{"formula": "BaRu2Ge2", "sg": "Fddd", "xc": "r2SCAN+SOC", "calculated E_g [eV]": 0.00}
{"formula": "Co3 Ni1 Ru2(11-20) slab", "sg": "P3m1", "case": "6.5 Å thick", "xc": "HSEsol", "calculated E_g [eV]": 0.00}
{"formula": "3R-AgAlO2(10-10) slab", "case": "4.2 Å thick", "experiment": "bulk AgAlO2 (R-3m): optical gap 3.6 eV (powder, diffuse reflectance)", "xc": "r2SCAN+rVV10", "calculated E_g [eV]": 0.00}
{"formula": "Au1 Se3 Sr1 Y1", "sg": "P21/m", "xc": "r2SCAN+D3(BJ)", "calculated E_g [eV]": 0.43}
{"formula": "MoN", "sg": "Pm-3m", "experiment": "MoN (hexagonal, ordered, P63mc): band gap 0 eV (a metal, no gap)", "xc": "HSE06", "calculated E_g [eV]": 0.00}
{"formula": "Ba2 Cd1 P2(100) slab", "sg": "Cmc21", "case": "8.9 Å thick", "xc": "HSE06", "calculated E_g [eV]": 1.17}
{"formula": "LiTl2TiCl6", "sg": "P-3m1", "case": "(10-10) surface, 5.9 Å film", "xc": "HSE06", "calculated E_g [eV]": 2.75}
{"formula": "Hf2 O6 Ti1(001) slab", "sg": "P42/mnm", "case": "4.7 Å thick", "xc": "GGA-PBEsol", "calculated E_g [eV]": 2.21}